DFT results

Within r2SCAN, GeSiCSn in P3m1 is found to have a mean density of states in a window of roughly ±0.4 eV centred on EF of 0.154 states/eV per atom.

Pd₂NiPtGe₄ in Pm was studied in optB88-vdW, where its heat of formation equals -0.39 eV/atom.

Mg2YNi9 in R-3m was studied in PBE, where its unit-cell parameter a equals 4.842 Å and its c-axis length equals 23.54 Å.

CaLa₂Ti in P3̄m1 was studied in PBE, where its heat of formation equals 0.29 eV/atom.

tetragonal perovskite KNbO₃ was studied in PBE, where its mean atomic volume equals 13.7 Å3/atom. Experimentally, it has a volume of 12.98 Å³/atom (diffraction).

AlScCl₆ in R3 was studied in PET-OMat-S+D3(BJ) (machine-learned potential), where its shear modulus (VRH average) equals 9.46 GPa, its aggregate Young's modulus Y (VRH) equals 24.26 GPa, its elastic stiffness c11 equals 53.61 GPa, its elastic stiffness c12 equals 21.29 GPa, its elastic stiffness c13 equals 4.18 GPa and its elastic stiffness c33 equals 22.67 GPa.

Within PBE, Sr₂TiHfO₆ in Amm2 ((001) biaxial strain, ε = -2%) is found to have a unit-cell parameter a of 7.841 Å, a b lattice parameter of 5.650 Å, a c-axis length of 5.910 Å, a ρ of 6.312 g/cm3, a mean nearest-neighbour distance of 2.073 Å and a distance from strontium to the closest atom in its first coordination shell of 2.660 Å.

ScBSe₃ in I4̄m2 was studied in PET-MAD-S 1.6 (machine-learned potential), where its heat of formation equals -0.81 eV/atom.